EuAgBi (P63/mmc): theory against experiment

Volume
- expt.: 27.94 Å³/atom (diffraction)
- calculated, DFT (PBEsol): 26.5 Å³/atom
- calculated, PET-OMat-S (machine-learned potential): 29.11 Å³/atom
- calculated, DFT (r2SCAN): 28.63 Å³/atom
- calculated, r²SCAN+rVV10: 27.75 Å³/atom

Lattice constant a
- expt.: 4.877 Å
- calculated, DFT (PBEsol): 4.861 Å

Lattice constant c
- expt.: 8.139 Å (diffraction)
- calculated, DFT (PBEsol): 7.768 Å